First-principles data

When Ge4N4OS (Cm) is calculated with MACE-MPA-0 (machine-learned potential), the arithmetic mean of the Voigt and Reuss shear moduli is 45.24 GPa, the polycrystalline Young's modulus (Hill) is 112.8 GPa, the VRH Poisson's ratio is 0.246, the polycrystalline longitudinal elastic wave velocity vl is 5.515 km s⁻¹, the polycrystalline transverse sound velocity is 3.198 km s⁻¹ and the Debye temperature (elastic) is 430.2 K.
When KLaTa2O6 (P4/mmm) is calculated with MACE-MPA-0 (machine-learned potential), the arithmetic mean of the Voigt and Reuss shear moduli is 66.77 GPa, the polycrystalline Young's modulus (Hill) is 179.4 GPa, the stiffness matrix element C11 is 345.5 GPa, the stiffness matrix element C12 is 107.6 GPa, the stiffness matrix element C13 is 112.5 GPa and the stiffness matrix element C33 is 365.7 GPa.
When NbRh6Ge6 (P6/mmm) is calculated with MACE-MPA-0 (machine-learned potential), the arithmetic mean of the Voigt and Reuss shear moduli is 66.45 GPa, the polycrystalline Young's modulus (Hill) is 178.3 GPa, the stiffness matrix element C11 is 267.6 GPa, the stiffness matrix element C12 is 134.5 GPa, the stiffness matrix element C13 is 128.8 GPa and the stiffness matrix element C33 is 386.3 GPa.
We ran PET-OMat-S (machine-learned potential) on ZrVSi4 (F222) and found that its arithmetic mean of the Voigt and Reuss shear moduli is 102.0 GPa and its polycrystalline Young's modulus (Hill) is 247.3 GPa.
We ran PET-OMat-S (machine-learned potential) on ZrTaNb4N6 (P3m1) and found that its arithmetic mean of the Voigt and Reuss shear moduli is 89.43 GPa, its polycrystalline Young's modulus (Hill) is 240.7 GPa, its stiffness matrix element C11 is 360.7 GPa, its stiffness matrix element C12 is 188.0 GPa, its stiffness matrix element C13 is 225.9 GPa and its stiffness matrix element C33 is 343.7 GPa.
When HfO2 (hafnium dioxide) (P6_3mc) is calculated with PBE+D3(BJ), the arithmetic mean of the Voigt and Reuss shear moduli is 53.67 GPa, the polycrystalline Young's modulus (Hill) is 130.4 GPa, the stiffness matrix element C11 is 379.5 GPa, the stiffness matrix element C12 is 94.39 GPa and the stiffness matrix element C13 is 26.92 GPa. In experiments on HfO2 (P21/c), the shear modulus is 109.2 GPa (powder, sonic resonance at room temperature). In experiments on HfO2 (monoclinic, P21/c), the Young's modulus is 240 GPa (298 K).
When MgSnN2 (magnesium tin nitride) (P3m1) (at the lattice parameters of MgGeN2) is calculated with r²SCAN, the arithmetic mean of the Voigt and Reuss shear moduli is 50.77 GPa, the polycrystalline Young's modulus (Hill) is 142.5 GPa, the stiffness matrix element C11 is 352.5 GPa, the stiffness matrix element C12 is 221.0 GPa and the stiffness matrix element C13 is 181.8 GPa.
We ran PET-OMAD-S (machine-learned potential) on Cd4Sn2S4TeSe (Amm2) and found that its arithmetic mean of the Voigt and Reuss shear moduli is 17.40 GPa, its polycrystalline Young's modulus (Hill) is 46.49 GPa, its VRH Poisson's ratio is 0.336, its polycrystalline longitudinal elastic wave velocity vl is 3.373 km s⁻¹, its polycrystalline transverse sound velocity is 1.677 km s⁻¹ and its Debye temperature (elastic) is 197.5 K.
We ran PBEsol on GaAl2Bi3 (P3m1) and found that its arithmetic mean of the Voigt and Reuss shear moduli is 21.90 GPa, its polycrystalline Young's modulus (Hill) is 56.13 GPa, its stiffness matrix element C11 is 76.19 GPa, its stiffness matrix element C12 is 27.94 GPa, its stiffness matrix element C13 is 24.40 GPa and its stiffness matrix element C33 is 80.18 GPa.
We ran PET-OMat-S (machine-learned potential) on YVO3 (Pm-3m) (remark: not the ground state) and found that its arithmetic mean of the Voigt and Reuss shear moduli is 58.51 GPa, its polycrystalline Young's modulus (Hill) is 157.6 GPa, its stiffness matrix element C11 is 270.0 GPa, its stiffness matrix element C12 is 121.9 GPa, its stiffness matrix element C44 is 49.97 GPa and its VRH Poisson's ratio is 0.347.
When Ga2AlSb3 (P3m1) is calculated with MACE-MPA-0 (machine-learned potential), the arithmetic mean of the Voigt and Reuss shear moduli is 25.55 GPa, the polycrystalline Young's modulus (Hill) is 65.60 GPa, the stiffness matrix element C11 is 91.47 GPa, the stiffness matrix element C12 is 33.78 GPa, the stiffness matrix element C13 is 26.81 GPa and the stiffness matrix element C33 is 97.60 GPa.
When Ba2SrSn3O9 (Cmmm) is calculated with rigid-ion Morse (force field), the arithmetic mean of the Voigt and Reuss shear moduli is 91.73 GPa, the polycrystalline Young's modulus (Hill) is 229.7 GPa, the VRH Poisson's ratio is 0.252, the polycrystalline longitudinal elastic wave velocity vl is 6.333 km s⁻¹, the polycrystalline transverse sound velocity is 3.648 km s⁻¹ and the Debye temperature (elastic) is 502.2 K.
We ran SevenNet-l3i5 (machine-learned potential) on InGa2Sb3 (Cmc21) and found that its arithmetic mean of the Voigt and Reuss shear moduli is 15.94 GPa, its polycrystalline Young's modulus (Hill) is 41.16 GPa, its VRH Poisson's ratio is 0.291, its estimated Vickers hardness (empirical correlation) is 2.406 GPa, its polycrystalline longitudinal elastic wave velocity vl is 3.171 km s⁻¹ and its polycrystalline transverse sound velocity is 1.721 km s⁻¹.
When HfTi2NbN4 (P2/m) is calculated with PET-MAD-S 1.6 (machine-learned potential), the arithmetic mean of the Voigt and Reuss shear moduli is 130.2 GPa, the polycrystalline Young's modulus (Hill) is 331.9 GPa, the VRH Poisson's ratio is 0.275, the polycrystalline longitudinal elastic wave velocity vl is 7.029 km s⁻¹, the polycrystalline transverse sound velocity is 3.918 km s⁻¹ and the Debye temperature (elastic) is 595.9 K.
We ran SevenNet-0 (machine-learned potential) on IrCu (P-6m2) and found that its arithmetic mean of the Voigt and Reuss shear moduli is 68.38 GPa, its polycrystalline Young's modulus (Hill) is 188.8 GPa, its stiffness matrix element C11 is 405.0 GPa, its stiffness matrix element C12 is 272.7 GPa, its stiffness matrix element C13 is 177.2 GPa and its stiffness matrix element C33 is 337.8 GPa.
When Cu5AuSn2 (Amm2) is calculated with PET-OMat-S (machine-learned potential), the arithmetic mean of the Voigt and Reuss shear moduli is 27.40 GPa and the polycrystalline Young's modulus (Hill) is 75.37 GPa.
When Hf3TiC4 (Pm-3m) is calculated with MACE-MPA-0 (machine-learned potential), the arithmetic mean of the Voigt and Reuss shear moduli is 197.5 GPa, the polycrystalline Young's modulus (Hill) is 475.5 GPa, the stiffness matrix element C11 is 553.5 GPa, the stiffness matrix element C12 is 124.8 GPa, the stiffness matrix element C44 is 187.0 GPa and the VRH Poisson's ratio is 0.204.
We ran PET-OMat-S (machine-learned potential) on TaRuCoAl (P4mm) and found that its arithmetic mean of the Voigt and Reuss shear moduli is 83.01 GPa, its polycrystalline Young's modulus (Hill) is 218.7 GPa, its stiffness matrix element C11 is 286.1 GPa, its stiffness matrix element C12 is 164.8 GPa, its stiffness matrix element C13 is 148.4 GPa and its stiffness matrix element C33 is 301.4 GPa.
When HgS (mercury(II) sulfide) (P6_3mc) is calculated with PET-OMat-S (machine-learned potential), the arithmetic mean of the Voigt and Reuss shear moduli is 16.60 GPa, the polycrystalline Young's modulus (Hill) is 44.64 GPa, the stiffness matrix element C11 is 71.30 GPa, the stiffness matrix element C12 is 40.32 GPa, the stiffness matrix element C13 is 30.99 GPa and the stiffness matrix element C33 is 82.54 GPa.
When Cs2TaNbO6 (P4/mmm) is calculated with LDA, the arithmetic mean of the Voigt and Reuss shear moduli is 129.9 GPa, the polycrystalline Young's modulus (Hill) is 320.9 GPa, the stiffness matrix element C11 is 400.3 GPa, the stiffness matrix element C12 is 102.7 GPa and the stiffness matrix element C13 is 102.6 GPa.
When rock-salt indium mononitride is calculated with GFN1-xTB (tight binding), the arithmetic mean of the Voigt and Reuss shear moduli is 71.52 GPa, the polycrystalline Young's modulus (Hill) is 179.8 GPa, the stiffness matrix element C11 is 285.9 GPa, the stiffness matrix element C12 is 41.80 GPa, the stiffness matrix element C44 is 49.25 GPa and the VRH Poisson's ratio is 0.257.
When PtCuAl2 (P4mm) is calculated with PET-OMat-S (machine-learned potential), the arithmetic mean of the Voigt and Reuss shear moduli is 29.22 GPa, the polycrystalline Young's modulus (Hill) is 81.35 GPa, the stiffness matrix element C11 is 206.2 GPa, the stiffness matrix element C12 is 72.97 GPa, the stiffness matrix element C13 is 102.3 GPa and the stiffness matrix element C33 is 165.7 GPa.
We ran MACE-MPA-0 (machine-learned potential) on fcc cobalt metal and found that its arithmetic mean of the Voigt and Reuss shear moduli is 105.6 GPa, its polycrystalline Young's modulus (Hill) is 270.6 GPa, its stiffness matrix element C11 is 292.9 GPa, its stiffness matrix element C12 is 163.1 GPa, its stiffness matrix element C44 is 146.2 GPa and its VRH Poisson's ratio is 0.281. In experiments on it, the Young's modulus is 199.7 GPa (β (fcc), 298 K), the C11 is 225 GPa (298 K), the C12 is 160 GPa (298 K), the C44 is 92 GPa (298 K) and the Poisson's ratio is 0.337 (β (fcc), 298 K). In experiments on Co (P63/mmc), the shear modulus is 76.5 GPa.
We ran PET-MAD-S 1.6+D3(BJ) (machine-learned potential) on ScInN2 (Cm) and found that its arithmetic mean of the Voigt and Reuss shear moduli is 123.4 GPa and its polycrystalline Young's modulus (Hill) is 307.0 GPa.
We ran PET-OMat-S+D3(BJ) (machine-learned potential) on YSc2In3N6 (Cm) and found that its arithmetic mean of the Voigt and Reuss shear moduli is 106.5 GPa, its polycrystalline Young's modulus (Hill) is 266.2 GPa, its VRH Poisson's ratio is 0.250, its polycrystalline longitudinal elastic wave velocity vl is 6.901 km s⁻¹, its polycrystalline transverse sound velocity is 3.982 km s⁻¹ and its Debye temperature (elastic) is 566.9 K.
We ran MACE-MPA-0 (machine-learned potential) on Co6RuPtC2 (P4/mmm) and found that its arithmetic mean of the Voigt and Reuss shear moduli is 107.2 GPa, its polycrystalline Young's modulus (Hill) is 279.2 GPa, its stiffness matrix element C11 is 436.7 GPa, its stiffness matrix element C12 is 136.3 GPa, its stiffness matrix element C13 is 136.3 GPa and its stiffness matrix element C33 is 430.8 GPa.
When NaLiZr4O8 (F-43m) is calculated with PET-OMat-S (machine-learned potential), the arithmetic mean of the Voigt and Reuss shear moduli is 38.02 GPa, the polycrystalline Young's modulus (Hill) is 101.2 GPa, the stiffness matrix element C11 is 132.9 GPa, the stiffness matrix element C12 is 82.75 GPa and the stiffness matrix element C44 is 50.28 GPa.
We ran PET-OMat-S (machine-learned potential) on AgTaW2 (Cmm2) and found that its arithmetic mean of the Voigt and Reuss shear moduli is 33.42 GPa, its polycrystalline Young's modulus (Hill) is 94.72 GPa, its VRH Poisson's ratio is 0.417, its polycrystalline longitudinal elastic wave velocity vl is 3.828 km s⁻¹, its polycrystalline transverse sound velocity is 1.442 km s⁻¹ and its Debye temperature (elastic) is 189.6 K.
When LiInO2 (R-3m) is calculated with MACE-MPA-0 (machine-learned potential), the arithmetic mean of the Voigt and Reuss shear moduli is 42.75 GPa, the polycrystalline Young's modulus (Hill) is 111.4 GPa, the stiffness matrix element C11 is 219.6 GPa, the stiffness matrix element C12 is 78.11 GPa, the stiffness matrix element C13 is 34.90 GPa and the stiffness matrix element C33 is 143.0 GPa.
We ran PBEsol on anti-K2NiF4-type Ca4P2O and found that its arithmetic mean of the Voigt and Reuss shear moduli is 46.88 GPa, its polycrystalline Young's modulus (Hill) is 113.9 GPa, its stiffness matrix element C11 is 148.9 GPa, its stiffness matrix element C12 is 21.61 GPa and its stiffness matrix element C13 is 31.92 GPa.
We ran LDA on AlAs (Pa-3) and found that its arithmetic mean of the Voigt and Reuss shear moduli is 45.03 GPa, its polycrystalline Young's modulus (Hill) is 112.6 GPa, its stiffness matrix element C11 is 131.8 GPa, its stiffness matrix element C12 is 46.91 GPa and its stiffness matrix element C44 is 46.84 GPa. As measured, AlAs (F-43m) has a shear modulus of 42.4 GPa and a Young's modulus of 116 GPa.
When Y4PO4Cl (P2/m) is calculated with MACE-MPA-0 (machine-learned potential), the arithmetic mean of the Voigt and Reuss shear moduli is 52.37 GPa, the polycrystalline Young's modulus (Hill) is 132.5 GPa, the VRH Poisson's ratio is 0.265, the polycrystalline longitudinal elastic wave velocity vl is 5.895 km s⁻¹, the polycrystalline transverse sound velocity is 3.332 km s⁻¹ and the Debye temperature (elastic) is 428.2 K.